Computed values

Compound & Space group & Case & measured & Theory & Remark & Result \\
\hline
Ag1 Bi6 Co1 & R-3, No. 148 & - & - & HISS+SOC & - & mean atomic volume 28.3 Å³ per atom \\
Al2 Fe1 Pd6 & Fmmm, No. 69 & - & - & SevenNet-0 (machine-learned potential) & doubtful: it relaxed to a cell whose proportions differ from the given one's by over 8%; without LO-TO splitting & maximum zone-center phonon frequency (no LO-TO splitting) 278 cm-1 \\
Hf1 K1 Nb1 O6 Sr1 & F-43m, No. 216 & - & - & WC & - & theoretical band gap 2.35 eV \\
Al5As3Se3 & Pmm2 & at 1.5 GPa & - & mBJ & - & theoretical lowest direct band-gap energy E$_{dir}$ 1.891 eV \\
C2 Ge6 Si7 Sn1 & R3m, No. 160 & -1.6% biaxial strain parallel to (0001) & - & PET-OMat-S (machine-learned potential) & - & mean atomic volume 19.2 Å³ per atom \\
Al2 Mn1 V1 & P4/mmm, No. 123 & - & - & HISS & - & theoretical band gap 0.00 eV \\
C5H5NO3S & P21/c & - & - & vdW-DF-C09 & - & electron band mass 2.29 m_e \\
PdAuSn4 & P4/mmm & - & - & DFT-r2SCAN & - & formation enthalpy -0.19 eV per atom \\
tetragonal lanthanum vanadate & - & - & LaVO4 (P21/c): volume = 13.91 Å³/atom (diffraction) & DFT-HSE06 & - & mean atomic volume 15.1 Å³ per atom \\
LaIrAs & I41md & -4.5% uniaxial strain along [100] & - & optB88-vdW & doubtful: the average over energy may be far from the value at the Fermi level itself, and can even change the other way & electronic DOS in a window of about ±0.2 eV centered on the Fermi energy 0.555 states/eV per atom \\
Cd3 Se1 Te3 Zn1 & Amm2, No. 38 & - & - & DFT-PBEsol & - & electron band mass 0.06 m_e \\
B2 Ba2 Mn1 O6 & C2/m, No. 12 & non-spin-polarized & - & MS1 & doubtful: the cell isn't fully relaxed & mean atomic volume 12.3 Å³ per atom \\
Se8 Ta2 Ti1 W1 & P-6m2, No. 187 & - & - & rev-vdW-DF2 & - & mean atomic volume 21.8 Å³ per atom \\
CaZnO2 & Pmmn & +1.2% biaxial strain in the (001) plane & - & HSE06@PBE & - & theoretical lowest direct band-gap energy E$_{dir}$ 4.495 eV \\
Au4 Ca1 In2 & I4/mmm, No. 139 & at the lattice parameters of CaAu$_{4}$Ag$_{2}$ & - & DFT-r2SCAN & - & average distance from each atom to its closest neighbor 2.805 Å; ⟨d$_{NN}$⟩ (In site, 10-fold coordination) 2.869 Å \\
Co3 Ni2 & P4/mmm, No. 123 & +2.25% biaxial strain parallel to (110) & unstrained Co0.6Ni0.4 (alloy, Fm-3m): saturation moment per atom = 1.33 μB & DFT-HSE06 & doubtful: the run may have ended in a false, metastable or unconverged electronic or spin state & net magnetic moment μ 1.43 μB per atom \\